| formula | space group | system | theory | remark | result | experiment |
|---|---|---|---|---|---|---|
| orthorhombic Au5Mn | No. 38 | - | DFT-r2SCAN | not the ground state | net magnetic moment μ 0.76 μB per atom | - |
| B2 InRh | - | biaxially strained by -0.5% in the (110) plane | r2SCAN+rVV10 | - | average volume per atom 16.3 A^3/atom | unstrained InRh (Pm-3m): volume = 16.32 Å³/atom (diffraction) |